Calculated properties

| Crystal | Symmetry | Case | Functional | Remark | Result | expt. |
|---|---|---|---|---|---|---|
| tetragonal Ir1 Ti1 W2 | P42/mmc | - | PET-OMat-S (machine-learned potential) | - | average volume per atom 15.7 Å^3/atom | - |
| tetragonal Hf2 Mg2 Ti1 | I4/mmm | - | r²SCAN | - | a 3.020 Å; c 23.30 Å; density 7.090 g cm⁻³; nearest-neighbor distance averaged over all atoms 2.995 Å | - |
| orthorhombic O2 Pd1 Rb2 | Immm | - | PBEsol+DMFT | - | calculated band gap 1.47 eV | - |
| MgCd2HgSe4 | Amm2 | - | PET-OMat-S+D3(BJ) (machine-learned potential) | - | average volume per atom 28.2 Å^3/atom | - |
| tetragonal Al2 Cu1 Pt1 | I-4m2 | - | EAM (force field) | - | average volume per atom 14.3 Å^3/atom | - |
| tetragonal In3 Na1 P2 Te2 | P-4m2 | -2% biaxial strain in the (001) plane | GGA-PBEsol | - | average volume per atom 30.3 Å^3/atom | - |
| Sc2AuIn | P4/mmm | - | GGA-PBEsol | - | elastic constant C33 106.1 GPa; elastic constant C44 56.75 GPa; ν (Hill average) 0.316; speed of sound (longitudinal, polycrystalline) 4.176 km/s; shear sound speed (polycrystalline) 2.166 km/s; Debye temperature from elastic constants 264.6 K | - |
| tetragonal Hf2 Sn1 | I4/mcm | - | r²SCAN | - | average volume per atom 22.1 Å^3/atom | - |
| RhNiCu2 | Fm-3m | - | LDA (VWN) | - | mean density of states in a window of roughly ±0.2 eV centred on E_F 1.466 states/eV per atom; mean carrier speed at the Fermi energy 1.690 10⁵ m/s; spin polarisation of the electronic states near the Fermi level -58.59 %; maximum atom-resolved spin moment 0.575 μB | - |
| trigonal N4 Ru3 W1 | P3m1 | - | GGA-PBEsol | - | density 10.38 g cm⁻³; nearest-neighbor distance averaged over all atoms 1.996 Å; a 2.798 Å; c 12.82 Å; mean bond length between the Ru site and its 4 nearest neighbours 1.996 Å | - |
| tetragonal Cu1 Sb3 Ti2 | P-4m2 | - | r²SCAN+SOC | - | mean density of states in a window of roughly ±0.4 eV centred on E_F 0.697 states/eV per atom | - |
| rhombohedral S1 Se1 Sr2 | R3m | - | PET-OMat-S+D3(BJ) (machine-learned potential) | - | directionally averaged lattice thermal conductivity κ_L at 300 K 4.926 W/(m K); κ_lat ⊥ c at 300 K 4.875 W/(m K); lattice contribution to the c-axis thermal conductivity at 300 K 5.027 W/(m K); isotropic average of the lattice thermal conductivity tensor at 300 K in the absence of isotopic disorder 5.005 W/(m K) | - |
| rhombohedral Be1 Hg4 S1 Se4 | R3m | - | HSE | - | calculated band gap 0.33 eV | - |
| tetragonal Bi1 I2 O2 Sc1 | P4mm | on the lattice of YBiO2I2 | DD-r²SCANH | - | calculated minimum direct band gap 3.372 eV | - |
| tetragonal As4 Be1 Mg1 Sn2 | I-4 | - | HSE12s | doubtful | average electron effective mass 0.11 m_e | - |
| tetragonal Al1 Ga1 Li1 Na1 S4 | I-4 | - | PBE0 | - | Debye temperature from elastic constants 324.6 K | - |
| monoclinic K1 O1 | C2/m | - | r²SCAN | without LO-TO splitting | ω_max(Γ) 853 cm⁻¹ | K1 O1 (Cmce): highest zone-centre phonon = 762 cm⁻¹ (powder, Raman) |
| trigonal Cl1 O6 Pt1 Rb1 | P312 | - | r²SCAN | - | density 5.193 g cm⁻³; nearest-neighbor distance averaged over all atoms 1.867 Å; a 4.896 Å; c 6.347 Å; mean bond length between the Cl site and its 6 nearest neighbours 1.713 Å | - |
| monoclinic Ag2 Na4 O1 Rb2 S3 | Pm | - | HSE | - | average electron effective mass 0.52 m_e | - |
| tetragonal Al2 Cu1 Ga1 La1 | I4mm | +1.5% biaxial strain in the (001) plane | r²SCAN | - | a 4.304 Å; c 10.57 Å; density 5.530 g cm⁻³; nearest-neighbor distance averaged over all atoms 2.600 Å; shortest center-to-vertex distance in the Al coordination polyhedron 2.467 Å; d_max from Al to its first coordination shell 3.043 Å | - |
| MgMnC2O6 | R-3 | -1% biaxial strain in the (10-10) plane | SOGGA11 | - | maximum atom-resolved spin moment 4.594 μB | - |
| Ca5S4Se | C2/m | - | GGA-PBEsol | - | lowest q = 0 optical phonon frequency ν_opt (minus sign if imaginary) 103.2 cm⁻¹; average high-frequency dielectric constant 5.343; directionally averaged long-wavelength refractive index 2.312 | - |
| CuYTe2 | R3m | - | GW (G0W0@r²SCAN) | - | calculated minimum direct band gap 1.106 eV | - |
| orthorhombic Al5 As4 Sb1 | Imm2 | on the lattice of Ga5As4Sb | MN15 | - | calculated minimum direct band gap 2.818 eV | - |